Q: What does DFT (PBEsol) give for CuCrS2 (R3m)?
A: The largest on-site spin moment is 2.816 μB.
Experimentally, it has an ordered moment of 2.37 μB (for Cr, by neutron diffraction).

Task: estimate the HSE06 hybrid DFT result for SnGeSiC7 (Cm).
Answer: theoretical bandgap energy 0.94 eV

Task: estimate the HSE06 hybrid DFT result for substitutional Cd on the Pd site in tetragonal Be12Pd (I4/mmm) (1 out of 4).
Answer: substitution energy E_sub 3.69 eV

Task: estimate the DFT-LDA result for substitutional Si on the Se site in tetradymite-type Bi2Te2Se (R-3m) (1 out of 7).
Answer: theoretical E_LUMO − E_HOMO 0.000 eV

Q: What does MACE-MPA-0+D3(BJ) (machine-learned potential) give for tetragonal BeHgS2 (I-42d)?
A: The softest optical mode frequency at q = 0 (negative if unstable) is 49.77 cm⁻¹.

Task: estimate the HSE12 result for a neutral P vacancy in UPS (P4/nmm) (24-atom cell).
Answer: largest on-site spin moment 2.352 μB

Q: What does HSE06 hybrid DFT give for hexagonal HfIrIn (10-10) (P-62m) (15.5 Å thick film)?
A: The near-Fermi-level density of states (DOS, window half-width ≈ 0.2 eV) is 0.227 states/eV per atom.

Task: estimate the DFT (PBEsol) result for substitutional I on the Se site in monoclinic Cu2HgSnS3Se (Cm) (1 out of 4) (remark: doubtful: it includes the strain energy of another functional's geometry).
Answer: substitution energy E_sub 0.42 eV

Q: What does DFT (PBEsol) give for substitutional Ca on the Ga site in L12 Fe3Ga (Pm-3m) (1 out of 8)?
A: The near-Fermi-level density of states (DOS, window half-width ≈ 0.4 eV) is 0.735 states/eV per atom, the spin polarisation near the Fermi level is -31.99 %, the total magnetization of the cell is 55.55 μB and the largest on-site spin moment is 2.393 μB.

Task: estimate the mBEEF result for the (100) surface of HfNb2N (P4/nmm) (8.1 Å film).
Answer: vacuum work function 3.43 eV

Q: What does r2SCAN meta-GGA give for a (110) film of W2IrRh (about 8 Å thick, with Cu for the outermost Rh)?
A: The vacuum work function is 4.57 eV.

Task: estimate the HSE06 hybrid DFT result for the (010) surface of Cs2Li3At5 (C2/m) (4.8 Å film).
Answer: ⟨d_NN⟩ 2.997 Å, film thickness (nucleus to nucleus) 4.943 Å and minimum distance between any two atoms 2.748 Å

Task: estimate the r2SCAN-L result for substitutional Ag on the Ir site (site 1 of 2) in tetragonal CrRuIr6 (P4/mmm) (1 out of 24) (remark: doubtful: it includes the strain energy of another functional's geometry).
Answer: substitution energy E_sub 1.66 eV

Task: estimate the MACE-MPA-0 (machine-learned potential) result for cubic HfCrRuAl (F-43m) (remark: without LO-TO splitting).
Answer: highest-frequency Γ mode without LO–TO splitting 295 cm⁻¹

Task: estimate the vdW-DF-C09 result for orthorhombic SrPd2As2P2 (Immm).
Answer: Debye temperature Θ_D from the average sound velocity 203.3 K

Q: What does r2SCAN+D4 give for a neutral Ba vacancy (site 1 of 2) in monoclinic Ba2SrCaO4 (P2/m) (supercell size: 32 atoms, reference: pure elements)?
A: The formation energy E_f is 6.63 eV.